Simulation summary

At the DFT-PBEsol level, the Va_P^0 defect in CuIInP (space group I212121) (32-site supercell, all Δμ = 0 relative to the elemental phases) shows a defect formation energy of 1.21 eV.
According to PBE+D3(BJ), GaInSe2 (space group P-3m1) has a lowest optical phonon at the zone centre (negative if imaginary) of 18.15 cm⁻¹.
In the lab, MnTe (P63mc) shows a work function of 4.2 eV (film, UPS). At the HSEsol level, a (11-20) slab of manganese telluride (space group P63/mmc) (slab thickness = 8.3 Å) (remark: not the ground state; doubtful: this k-mesh is coarse for a metal) shows a work function of 4.74 eV.
At the DFT-PBE level, a (001) film of Co2Pd (about 12 Å thick ({110} on the underlying cubic axes), with Mn for the outermost Co) shows a net moment of 1.79 μB per atom.
According to DFT-PBE, the Va_Ta^0 defect in Ta4Zn5 (space group I4/mmm) (27-atom supercell) has a density of states within about 0.4 eV of the Fermi level of 0.529 states/eV per atom.
At the DFT-PBE level, the (010) surface of Ga3PAs2 (space group Imm2) (18.0 Å film) shows a mean distance to the nearest neighbour of 2.416 Å, a distance between the film's outermost nuclei of 16.51 Å and a shortest distance between two atoms of 2.357 Å.
At the HSE03 level, hexagonal La2O2S (space group P-3m1) shows a calculated widest gap near the Fermi level of 3.946 eV and a calculated gap between filled and empty levels of 3.946 eV.
At the DFT-PBE level, PdPtTe4 (space group C2/m) shows a volume of 25.5 Å³ per atom.